First-principles data

* tetragonal ordered PbS0.5Se0.5 (P4/nmm, No. 129): LDA (VWN) calculated bandgap energy 0.3 eV [measured: PbS0.5Se0.5 (alloy, Fm-3m): band gap 0.33 eV (300 K)]
* half-Heusler TiNiSi(1 1 0) slab, 7.8 Å film: DFT-PBE (remark: doubtful: the gap is so narrow that the bands may be crossed or inverted) calculated bandgap energy 0.1 eV
* monoclinic ordered In0.2Ga0.8P0.6As0.4(0 1 0) slab (Cm, No. 8), 4.0 Å film: HSE06@PBE calculated bandgap energy 2.4 eV
* rh-In2O3(0001) slab, 4.8 Å film: PBE+D3 calculated bandgap energy 1.2 eV [measured: bulk In2O3 (corundum (α), R-3c): optical gap 3.7 eV]
* orthorhombic Ag3Sn(1 0 0) slab, 7.2 Å film: DFT (r2SCAN) calculated bandgap energy 0.0 eV [measured: bulk Ag3Sn (Pmmn): band gap 0 eV (a metal, no gap)]
* tetragonal BaWO4(1 1 0) slab (I4_1/amd, No. 141), 5.7 Å film: HSE06@PBE calculated bandgap energy 6.2 eV
* AgBiAsCl (R3m): HSE06@PBE calculated bandgap energy 1.0 eV
* orthorhombic MoGeSi(0 1 0) slab (Fdd2, No. 43), 8.8 Å film: DFT-PBEsol calculated bandgap energy 0.0 eV
* trigonal TlIn2P3(11-20) slab (P3m1, No. 156), 4.2 Å film: HSEsol calculated bandgap energy 2.2 eV
* trigonal ordered Mg0.5Zn0.5O(11-20) slab (P3m1, No. 156), 9.9 Å film: HSE06+D3(BJ) calculated bandgap energy 3.7 eV [measured: Mg0.5Zn0.5O (alloy): band gap 4.5 eV (film, metastable solid solution)]
* trigonal Ni6AuCu2Sn3(10-10) slab (P-3m1, No. 164), 3.6 Å film: r2SCAN+rVV10 calculated bandgap energy 0.0 eV
* orthorhombic ordered TiTa0.5Nb0.5O4 (Immm, No. 71): DFT-PBE calculated bandgap energy 0.0 eV